Calculated properties

AlW [Cmmm], constrained to the TiW lattice
functional: PBEsol
lowest optical phonon at the zone centre (negative if imaginary): -80.99 cm⁻¹

GaScO3 [R-3]
functional: PBEsol
formation energy: -2.75 eV/atom

B1 zinc monoxide, -1% biaxial strain parallel to (111)
functional: LDA
energy relative to the unstrained cell: 2.108 meV/atom
mean in-plane stress, positive in tension: -3.447 GPa

ZrTiSe4 [P21]
functional: PBE
density: 5.543 g/cm³
mean distance to the nearest neighbour: 2.587 Å
lattice constant a: 6.355 Å
lattice constant b: 6.515 Å
lattice constant c: 6.670 Å
β of the conventional cell: 99.17 °

Ta2VN3 [P-6]
functional: PBE
resistivity times mean free path, ρλ (along c): 34.63 10⁻¹⁶ Ω m²

CdSc2O4 [Fd-3m]
functional: PBEsol
formation energy: -2.92 eV/atom

2H-gallium monophosphide
functional: PBEsol
mean electron effective mass: 0.18 m_e
observed: GaP (F-43m): electron mass = 0.25 m_e (n-type, cyclotron mass, B along [100], pulsed-field cyclotron resonance)

AuSi2N3 [Cmc2_1], +2.4% equibiaxial strain in (100), other strain components zero
functional: r2SCAN
mean electron effective mass: 0.94 m_e

Zr3NbO8 [Amm2]
functional: PBEsol
formation energy: -3.26 eV/atom

potassium hexabromoselenate(IV) [Fm-3m]
functional: LDA
volume: 29.0 Å³/atom
observed: volume = 30.91 Å³/atom (diffraction)

MnFeNi6 [P4/mmm]
functional: SevenNet-0 (machine-learned potential)
remark: without LO-TO splitting
highest zone-center phonon frequency: 288 cm-1

copper
functional: PBE
remark: doubtful
density: 8.885 g/cm³
observed: density = 8.93 g/cm³ (cubic, 298 K)